Calculated properties

## HfMgTi2P2 in I4mm
DFT (PBEsol) results
remark: doubtful: the average over energy may be far from the value at the Fermi level itself, and can even change the other way
DOS within ~0.2 eV of EF: 0.922 states/eV per atom

## Ag2CuNTe4 in P-421m
MACE-MPA-0 (machine-learned potential) results
remark: doubtful: it relaxed to a cell whose proportions differ from the given one's by over 8%
formation energy: 0.3 eV atom⁻¹

## ZnCdHg3S2Te3 in Pm, -1% biaxial strain in the (001) plane
r2SCAN meta-GGA results
lattice parameter a: 7.548 Å
cell parameter along the b axis: 4.341 Å
c-axis lattice parameter: 18.28 Å
density ρ: 6.869 g/cm3
nearest-neighbor distance averaged over all atoms: 2.608 Å
shortest bond length from S to its first coordination sphere: 2.323 Å

## C4H10O in P1, at 6 GPa
HSE06+D3(BJ) results
calculated smallest direct gap: 8.249 eV

## Ba2MnP2O8 in C2/m, (001) biaxial strain, ε = -0.8%
DFT (PBEsol) results
volume per atom: 16 Å3/atom
observed: unstrained Ba2MnP2O8 (P21/c): volume 14.89 Å³/atom (diffraction)

## Ca2Bi2S7 in Imma
DFT (PBEsol) results
formation energy: -0.7 eV atom⁻¹

## Ti2Ni4InGa in P4/mmm
r2SCAN meta-GGA results
volume per atom: 13 Å3/atom

## VPt2S6 in P-3m1, pressure: 2 GPa
DFT-LDA results
DOS within ~0.2 eV of EF: 0.293 states/eV per atom
spin polarization P close to the Fermi level: 69.06 %
largest single-site spin moment (m_max): 1.215 μ_B

## NbMoRuCo3 in R3m
DFT (PBEsol) results
volume per atom: 13 Å3/atom

## Cs2SrZn2S4 in C2/m
r2SCAN meta-GGA results
calculated band-gap energy: 2.9 eV

## CuPS3 in P4_2/mnm, pressure: 3 GPa
DFT (PBEsol) results
calculated band-gap energy: 1.0 eV
observed: CuPS3 (P42/mnm) at ambient pressure: band gap 2.2 eV (298 K, UV-vis diffuse reflectance)

## HfTiNi2Si2 in Amm2
r2SCAN meta-GGA results
maximum distance from Ti to its first-shell neighbors: 2.700 Å

## IrCuZnGa in I-4m2
v2-sregTM results
DOS within ~0.2 eV of EF: 0.308 states/eV per atom
mean carrier speed at the Fermi energy: 7.272 10⁵ m/s

## CsNaGeF6 in P312
MN15-L results
calculated band-gap energy: 4.8 eV

## La3SnN2 in I4/mmm, pressure: 3 GPa
DFT (PBEsol) results
DOS within ~0.2 eV of EF: 0.576 states/eV per atom

## Zr6CuP2 in P-62m
PET-MAD-S 1.6 (machine-learned potential) results
volume per atom: 19 Å3/atom

## FePt2Co6 in C2/m
r2SCAN meta-GGA results
density ρ: 12.18 g/cm3
nearest-neighbor distance averaged over all atoms: 2.457 Å
lattice parameter a: 8.210 Å
cell parameter along the b axis: 3.615 Å
c-axis lattice parameter: 7.771 Å
∠(a, c) of the conventional cell: 109.0 °

## Ga3BP4 in P-4m2, Pmm2 order
GFN1-xTB (tight binding) results
energy relative to the ordered P-4m2 structure: 0.000 meV atom⁻¹

## YRh2AlGe in P4/nmm
HSE06 hybrid DFT results
calculated band-gap energy: 0.0 eV

## ScHfIn in P4/nmm
DFT (PBEsol) results
volume per atom: 23 Å3/atom

## Ta5Mn3 in P4/mmm, uniaxial strain ε = +0.75% along [001]
DFT (PBEsol) results
volume per atom: 15 Å3/atom

## HfGeO4 in I-4m2
HSE06 hybrid DFT results
calculated smallest direct gap: 5.260 eV

## CaMgW4O10 in Amm2
r2SCAN meta-GGA results
volume per atom: 12 Å3/atom

## MgLi2SiTe4 in I-42m
SCAN results
formation energy: -0.7 eV atom⁻¹